First-principles data

Task: estimate the DFT-r2SCAN result for Na₂La₂Sn₃O₁₀ (#139).
Answer: average volume per atom 14 Å³/atom

Q: What does DFT-PBEsol give for rocksalt InN ((001) in-plane biaxial strain of -2.25%)?
A: The average volume per atom is 12 Å³/atom.
In experiments on unstrained InN (P63mc), the volume is 15.39 Å³/atom (diffraction).

Task: estimate the DFT-r2SCAN result for InGaPAs (P3m1) (-2.4% biaxial strain in the (0001) plane).
Answer: average volume per atom 23 Å³/atom

Q: What does MACE-MPA-0 (machine-learned potential) give for AgCu₃Co₂Bi₂ (#160)?
A: The average volume per atom is 18 Å³/atom.

Q: What does PET-OMat-S+D3(BJ) (machine-learned potential) give for GeS₂ (#72) ((001) in-plane biaxial strain of +1.2%) (remark: doubtful: it relaxed to a cell whose proportions differ from the given one's by over 8%)?
A: The average volume per atom is 26 Å³/atom.
Experimentally, unstrained GeS2 (I-42d) has a volume of 22.88 Å³/atom (diffraction).

Q: What does DFT-PBEsol give for CsRbSnI₆ (#216)?
A: The average volume per atom is 42 Å³/atom.

Task: estimate the DFT-PBE result for fluorite-type SrF₂.
Answer: average volume per atom 17 Å³/atom
Measurements on SrF2 (Fm-3m) find a volume of 16.26 Å³/atom (diffraction).

Q: What does SevenNet-l3i5 (machine-learned potential) give for HgRuP₂ (#160) (P = 3 GPa)?
A: The average volume per atom is 20 Å³/atom.

Q: What does rev-vdW-DF2 give for MgPbO₂ (#99) (remark: doubtful)?
A: The average volume per atom is 18 Å³/atom.

Q: What does DFT-PBE give for BaSeO4 (F-43m)?
A: The average volume per atom is 19 Å³/atom.
When BaSeO4 (Pnma) is measured, the volume is 15.65 Å³/atom (diffraction).

Q: What does DFT-PBE give for CoCu₂Al₃ (#42) (P = 5 GPa)?
A: The average volume per atom is 13 Å³/atom.

Task: estimate the DFT-PBE result for CrN (#187).
Answer: average volume per atom 8 Å³/atom
In experiments on CrN (Fm-3m), the volume is 8.92 Å³/atom (diffraction).

Task: estimate the PET-OMAD-S+D3(BJ) (machine-learned potential) result for Hg₄GeS₆ (#9) ((001) in-plane biaxial strain of +0.75%).
Answer: average volume per atom 22 Å³/atom

Q: What does vdW-DF-C09 give for HfZrW2Mo2 (Imm2) (+1.5% biaxial strain in the (001) plane)?
A: The average volume per atom is 18 Å³/atom.

Task: estimate the MACE-MPA-0 (machine-learned potential) result for Hf₄SnGeSi₂O₁₆ (#115) (+1.6% uniaxial strain parallel to [001]).
Answer: average volume per atom 12 Å³/atom

Task: estimate the DFT-PBE result for HfZrVN₃ (#156) (remark: doubtful).
Answer: average volume per atom 11 Å³/atom

Task: estimate the DFT-PBEsol result for ScInGa₂O₆ (#146) (R3 atomic arrangement with 25% mixed pairs).
Answer: average volume per atom 11 Å³/atom

Q: What does vdW-DF-C09 give for TiTaSnSe₆ (#156) (P = 4 GPa)?
A: The average volume per atom is 21 Å³/atom.

Task: estimate the DFT-PBE result for 3C-Ag (+2.4% uniaxial strain parallel to [110]).
Answer: average volume per atom 18 Å³/atom
In the lab, unstrained Ag (Fm-3m) shows a volume of 17.05 Å³/atom (293 K, diffraction).

Q: What does DFT-PBE give for FeMn₂CSn (#123) (-1.5% uniaxial strain parallel to [100])?
A: The average volume per atom is 12 Å³/atom.

Task: estimate the DFT-PBE result for FeNiP₆ (#12).
Answer: average volume per atom 15 Å³/atom

Q: What does revTPSS give for TiMoN₂ (#164)?
A: The average volume per atom is 10 Å³/atom.

Task: estimate the GFN1-xTB (tight binding) result for Pb3SnSe4 (P4/mmm).
Answer: average volume per atom 25 Å³/atom

Q: What does DFT-PBEsol give for Ga₆AlP₃As₄ (#160) (+3% uniaxial strain parallel to [11-20])?
A: The average volume per atom is 22 Å³/atom.